Simulation summary

Crystal  Symmetry  System  Functional  Computed width of the largest electronic gap close to EF [eV]  Computed HOMO-LUMO gap [eV]  experiment
delafossite ScCuO2  R-3m  Ag substituting for Cu, 1 in 7  DFT-HSE06  3.691  3.691  undoped ScCuO2 (3-layer polytype, R-3m): optical gap = 3.88 eV (powder, UV-vis absorption spectra)